Sc-Zn-In compound ScZn2In (No. 123); DFT (r2SCAN); density: 6.595 g/cm³; mean distance to the nearest neighbour: 2.947 Å; lattice constant a: 4.211 Å; lattice constant c: 4.125 Å; mean distance from the In site to its 12 nearest neighbours: 2.958 Å
BaAg2MoS4 (I222); DFT (r2SCAN) (remark: not the ground state); density: 4.905 g/cm³; mean distance to the nearest neighbour: 2.468 Å; lattice constant a: 6.673 Å; lattice constant b: 7.195 Å; lattice constant c: 8.141 Å; mean distance from the Mo site to its 4 nearest neighbours: 2.303 Å
InGa2B2P5 (No. 8); DFT-PBEsol; density: 4.188 g/cm³; mean distance to the nearest neighbour: 2.129 Å; lattice constant a: 19.23 Å; lattice constant b: 3.592 Å; lattice constant c: 5.133 Å; β of the conventional cell: 105.5 °
yttrium gold nickel germanide (YAuNiGe2) (No. 119); DFT (r2SCAN); density: 9.155 g/cm³; mean distance to the nearest neighbour: 2.599 Å; lattice constant a: 4.154 Å; lattice constant c: 10.30 Å; mean distance from the Au site to its 4 nearest neighbours: 2.484 Å
CsNa4CuO2Se (P4/mmm); DFT (r2SCAN); density: 3.140 g/cm³; mean distance to the nearest neighbour: 2.363 Å; lattice constant a: 4.801 Å; lattice constant c: 9.163 Å; mean distance from the Cs site to its 2 nearest neighbours: 2.805 Å
Zr-Ti-Cu compound ZrTiCu (No. 74); DFT (r2SCAN); density: 6.527 g/cm³; mean distance to the nearest neighbour: 2.759 Å; lattice constant a: 5.313 Å; lattice constant b: 5.317 Å; lattice constant c: 7.300 Å; mean distance from the Cu site to its 12 nearest neighbours: 2.859 Å
ordered PbMgSe0.5S0.5Te (No. 6); hybrid DFT (HSE06); density: 6.356 g/cm³; mean distance to the nearest neighbour: 2.829 Å; lattice constant a: 7.283 Å; lattice constant b: 4.194 Å; lattice constant c: 7.482 Å; β of the conventional cell: 108.6 °
tin selenide (SnSe) (No. 87); r2SCAN+rVV10; density: 5.048 g/cm³; mean distance to the nearest neighbour: 2.701 Å; lattice constant a: 11.56 Å; lattice constant c: 3.893 Å; mean distance from Sn to its 3 nearest neighbours: 2.749 Å [measured: SnSe (Pnma): density = 6.179 g/cm³]
Zn3PbSeTe3 (No. 25); DFT (r2SCAN); density: 5.781 g/cm³; mean distance to the nearest neighbour: 2.627 Å; lattice constant a: 4.406 Å; lattice constant b: 8.763 Å; lattice constant c: 6.436 Å; mean distance from the Zn site to its 4 nearest neighbours: 2.642 Å
Mg-Ni-Al compound MgNiAl2 (No. 63); DFT (r2SCAN); density: 3.672 g/cm³; mean distance to the nearest neighbour: 2.476 Å; lattice constant a: 3.884 Å; lattice constant b: 9.027 Å; lattice constant c: 7.066 Å; mean distance from the Mg site to its 13 nearest neighbours: 2.941 Å
silver aluminum silicide (AgAl4Si) (No. 166); DFT (r2SCAN); density: 3.715 g/cm³; mean distance to the nearest neighbour: 2.564 Å; lattice constant a: 4.350 Å; lattice constant c: 19.96 Å; mean distance from the Ag site to its 8 nearest neighbours: 2.606 Å
CaBi2O4 (C2/m); r2SCAN+D3(BJ); density: 7.368 g/cm³; mean distance to the nearest neighbour: 2.106 Å; lattice constant a: 18.99 Å; lattice constant b: 4.232 Å; lattice constant c: 5.875 Å; β of the conventional cell: 94.54 °
YZrCu2 (Amm2); DFT (r2SCAN); density: 6.600 g/cm³; mean distance to the nearest neighbour: 2.717 Å; lattice constant a: 4.255 Å; lattice constant b: 3.456 Å; lattice constant c: 10.51 Å; mean distance from the Cu site to its 9 nearest neighbours: 2.809 Å
molybdenum cobalt silicide (MoCoSi) (No. 189); DFT (r2SCAN); density: 8.149 g/cm³; mean distance to the nearest neighbour: 2.365 Å; lattice constant a: 6.000 Å; lattice constant c: 3.587 Å; mean distance from the Mo site to its 15 nearest neighbours: 2.789 Å
ordered AuGa0.5Al0.5O2 (No. 187); DFT (r2SCAN); density: 9.947 g/cm³; mean distance to the nearest neighbour: 1.995 Å; lattice constant a: 2.951 Å; lattice constant c: 24.56 Å; mean distance from the Au site to its 2 nearest neighbours: 2.102 Å
Co-Al compound Co7Al (No. 225), +1.5% uniaxial strain along [001]; DFT (r2SCAN); density: 8.192 g/cm³; mean distance to the nearest neighbour: 2.489 Å; shortest distance from Al to its first shell of neighbours: 2.489 Å; longest distance from Al to its first shell of neighbours: 2.516 Å; mean transverse strain: -0.657 %
strontium bismuth sulfide (SrBi2S4) (No. 166); r2SCAN+rVV10; density: 5.670 g/cm³; mean distance to the nearest neighbour: 2.828 Å; lattice constant a: 4.091 Å; lattice constant c: 38.42 Å; mean distance from the Sr site to its 6 nearest neighbours: 2.951 Å
RbCsHgTe (F-43m); hybrid DFT (HSE06); density: 5.152 g/cm³; mean distance to the nearest neighbour: 3.853 Å; lattice constant a: 8.899 Å; mean distance from the Cs site to its 8 nearest neighbours: 3.853 Å
Sr2Pb (Fm-3m); DFT (r2SCAN); density: 4.851 g/cm³; mean distance to the nearest neighbour: 3.490 Å; lattice constant a: 8.060 Å; mean distance from the Pb site to its 8 nearest neighbours: 3.490 Å
Ca-La-Ga compound CaLaGa4 (No. 44); DFT (r2SCAN) (remark: doubtful: two programs disagree under PBEsol); density: 5.730 g/cm³
I-WCu2S4; r2SCAN+rVV10; density: 4.956 g/cm³; mean distance to the nearest neighbour: 2.253 Å; lattice constant a: 5.393 Å; lattice constant c: 10.12 Å; mean distance from the Cu site to its 4 nearest neighbours: 2.303 Å [measured: a = 5.444, c = 10.069 Å (powder XRD)]
SrMgCuGa (R3m); DFT (r2SCAN); density: 4.175 g/cm³; mean distance to the nearest neighbour: 2.764 Å; lattice constant a: 4.379 Å; lattice constant c: 17.61 Å; mean distance from the Cu site to its 6 nearest neighbours: 2.619 Å
ZrTiSb2O (C2/m); DFT (r2SCAN); density: 6.126 g/cm³; mean distance to the nearest neighbour: 2.290 Å; lattice constant a: 11.45 Å; lattice constant b: 5.696 Å; lattice constant c: 8.287 Å; β of the conventional cell: 126.9 °
Cs2H2S (No. 15); DFT (r2SCAN); density: 3.647 g/cm³; mean distance to the nearest neighbour: 2.330 Å; lattice constant a: 10.13 Å; lattice constant b: 5.747 Å; lattice constant c: 10.04 Å; β of the conventional cell: 110.9 °